DFT results

alpha-NiS (P63/mmc), at 15 GPa | DFT (r2SCAN) | theoretical Eg 0.00 eV [experimental value: NiS (hexagonal NiAs-type, low-temperature phase, P63/mmc) at ambient pressure: band gap 0.15 eV (single crystal, optical reflectivity)]
HgTe (F-43m) | HSEsol | theoretical Eg 0.00 eV [experimental value: band gap 0 eV (a semimetal, at an unstated temperature)]
cubic cesium auride (Pm-3m) | DFT-PBEsol | theoretical Eg 0.77 eV [experimental value: optical gap 2.5 eV (strong excitonic absorption threshold, weaker absorption at lower energies, optical absorption)]
tetragonal TiTaC2 (P4/mmm) | DFT (r2SCAN) | theoretical Eg 0.00 eV
rhombohedral GeSiC2 (R3m), +3% biaxial strain in the (0001) plane, other dimensions held | PBE0@PBE | theoretical Eg 1.98 eV
zinc-blende cadmium selenide | HSEsol | theoretical Eg 1.35 eV [experimental value: band gap 1.7 eV (sphalerite, 300 K, direct)]
orthorhombic Al3P2Sb (Imm2), on the lattice of Al3P2As | HSE06@PBE | theoretical Eg 1.05 eV
zinc-blende boron phosphide (F-43m), -0.75% uniaxial strain along [111] | DFT (r2SCAN) | theoretical Eg 1.38 eV [experimental value: unstrained BP (F-43m): band gap 2.0 eV (298 K)]
Au2S (Pn-3m) | DFT-PBE | theoretical Eg 1.85 eV
ScPd3 (Pm-3m), on the lattice of TiPd3 | AM05 | theoretical Eg 0.00 eV
zinc-blende cadmium sulphide (F-43m), +3.6% uniaxial strain along [111] | DFT-PBEsol | theoretical Eg 0.89 eV [experimental value: unstrained CdS (sphalerite, F-43m): band gap 2.4 eV]
cubic caesium cadmium bromide | HSE06@PBE | theoretical Eg 1.89 eV [experimental value: CsCdBr3 (P63/mmc): optical gap 4.1 eV (experimental value quoted from earlier work)]